DFT results

Compound & Symmetry & System & Method & Remark & Result & expt. \\
\hline
Ca$_5$Al$_6$O$_{14}$ (C5A3) & #36 & - & DFT-HSE06 & - & calculated E$_{gap}$ 6.0 eV & - \\
AgMn$_2$AlTe$_4$ & #5 & - & r²SCAN+rVV10 & - & average volume per atom 29 Å³ per atom & - \\
MnZrF$_8$ & #5 & - & r²SCAN+U & - & shear modulus 13 GPa; Young's modulus E 35 GPa & - \\
Ni$_2$HfZrS$_6$ & #156 & - & r²SCAN+rVV10 & - & average volume per atom 19 Å³ per atom & - \\
cubic trisilicon tetranitride & - & compare: structure & RPBE & - & V$_0$ (RPBE) 8.57 Å³ per atom; RPBE formation energy -0.717 eV per atom & formation enthalpy -776 kJ/mol (powder, oxide melt drop solution calorimetry); Si3N4 (P63/m): volume 10.42 Å³/atom (diffraction) \\
monoclinic BaZnTi2N4 & Pc & - & r²SCAN+rVV10 & - & magnetic moment per atom 0.0 μ_B/atom & - \\
V$_2$Au$_3$P$_3$ & #59 & - & r²SCAN+rVV10 & - & average volume per atom 15 Å³ per atom & - \\
Mn3FeB2 & Fmm2 & (013) surface & DFT-r2SCAN & - & surface energy per unit area 2.5 J/m^2 & - \\
calcite-type vanadium(III) borate & - & double counting: following, bands: pbesol, kelvin: 600 & PBEsol+DMFT at 600 K with no U on the anions & - & magnetic-ion character at the poorer band edge in DMFT, set to 0 if gapless or if a wide band determines the gap 86 % & - \\
CoRuSi$_2$ & #4 & - & DFT-r2SCAN & - & average volume per atom 12 Å³ per atom & - \\
CoSnF$_7$ & #52 & - & r²SCAN+U+rVV10 & - & magnetic moment per atom 0.0 μ_B/atom & - \\
CuGaGeP$_3$ & #129 & - & r²SCAN+rVV10 & - & formation energy from the elements 0.0 eV per atom & - \\
Tl4TiO4 & P4/mbm & - & DFT-r2SCAN & - & formation energy from the elements -1.5 eV per atom & - \\
Li$_9$La$_2$As$_5$ & #186 & - & DFT-r2SCAN & - & magnetic moment per atom 0.0 μ_B/atom & - \\
HoTi$_2$Al & #194 & - & DFT-r2SCAN & 4f moments left out; the magnetic order is undecided & magnetic moment per atom 0.2 μ_B/atom & - \\
Ba$_3$HfSe$_5$ & #2 & - & DFT-r2SCAN & - & formation energy from the elements -2.1 eV per atom & - \\